Compound, Symmetry, Case, Theory, Remark, Result, experiment
FeCl3, Pm-3m, pressure: 4 GPa, PBEsol, -, lattice constant a 4.581 Å; density 2.802 g/cm³; mean distance to the nearest neighbour 2.290 Å; shortest distance from Cl to its first shell of neighbours 2.290 Å; longest distance from Cl to its first shell of neighbours 2.290 Å; change in volume -6.498 %, FeCl3 (R-3) at ambient pressure: density 2.898 g/cm³ (298 K)
CuAlCr2Se6, R3, -, LDA, -, volume 18.6 Å³ per atom, -
EuBiO2Cl, Cmcm, -, PBE+U, -, magnetic moment 1.40 μB per atom, -
CuPt-ordered InGaP2, -, -1% equibiaxial strain in (0001), GFN1-xTB (tight binding), -, lowest optical phonon at the zone centre (negative if imaginary) 52.73 cm⁻¹, -
CdZn3O4, Cm, uniaxial [100] strain of +2%, GW (G0W0 from PBE), -, theoretical band gap 1.02 eV, "CdZn3O4 (alloy, P63mc): band gap 2.46 eV (film, near-band-edge luminescence)"
Sn2PI, Pmc21, -, rev-vdW-DF2, -, longest distance from Sn to its first shell of neighbours 2.670 Å, -
Ti4S7Se, R3m, -, PBE, -, lowest optical phonon at the zone centre (negative if imaginary) 38.42 cm⁻¹, -
ScGa2AlO6, R3, using the ScIn2AlO6 cell parameters, PBE, -, mean distance to the nearest neighbour 1.961 Å; mean distance from the Ga site to its 6 nearest neighbours 2.116 Å, -
Ba2SrO3, P-3m1, pressure: 1 GPa, PW91, -, theoretical band gap 2.43 eV, -
HgCdSe2, P3m1, -, HSE06, -, theoretical smallest direct gap 0.615 eV, -
GeHf3O8, P3, -, PBE, doubtful: it includes the strain energy of another functional's geometry, formation energy -2.86 eV per atom, -
fluorite-type SiO2, Fm-3m, -, vdW-DF, -, formation energy -1.52 eV per atom, SiO2 (phase not stated): formation enthalpy -910.9 kJ/mol (298 K)
MoSn2, P6222, -, PBEsol, -, lattice constant a 5.178 Å; lattice constant c 7.412 Å; density 9.649 g/cm³; mean distance to the nearest neighbour 2.881 Å; shortest distance from Sn to its first shell of neighbours 2.881 Å; longest distance from Sn to its first shell of neighbours 3.038 Å, -
YInTe2Cl2, -, "2D sheet, biaxial in-plane strain ε = +4.8%", PBE, -, mean distance to the nearest neighbour 2.710 Å; height between the outermost atoms 3.333 Å; shortest distance from Y to its first shell of neighbours 2.674 Å; longest distance from Y to its first shell of neighbours 3.226 Å, -
Si2CGe, I-42d, "+1.5% biaxial strain in the (100) plane, other dimensions held", PBEsol, without LO-TO splitting, highest zone-center phonon 674 cm⁻¹, -
La2Pt3Pd3, P-4m2, -, PBEsol, doubtful, density of states within about 0.2 eV of the Fermi level 0.538 states/eV per atom, -
PtPdNi2, R3m, -, MACE-MPA-0 (machine-learned potential), -, lowest optical phonon at the zone centre (negative if imaginary) 63.51 cm⁻¹, -
NiAg, Cmmm, -, PBE, -, magnetic moment 0.19 μB per atom, -
double perovskite Ba2CaTeO6, -, -, PBEsol, -, volume 14.8 Å³ per atom, -
GeSb2S4, I-4m2, -, PBEsol, -, formation energy -0.20 eV per atom, -
TiPdSi2, Pmn21, uniaxial [100] strain of +3%, PBEsol, -, density of states within about 0.2 eV of the Fermi level 0.456 states/eV per atom, -
Na3AgS2, Ibam, -, PBEsol, -, lattice constant a 6.356 Å; lattice constant b 12.44 Å; lattice constant c 6.906 Å; density 2.931 g/cm³; mean distance to the nearest neighbour 2.556 Å; shortest distance from S to its first shell of neighbours 2.357 Å, "a = 6.38, b = 12.581, c = 6.896 Å (diffraction, on the paper's own axes)"
K2TaNbO6, Fm-3m, -, PBE, -, theoretical smallest direct gap 1.776 eV, -
Cd4Pb2SeS5, P3m1, -, GLLB-SC, doubtful, electron effective mass 0.28 electron masses, -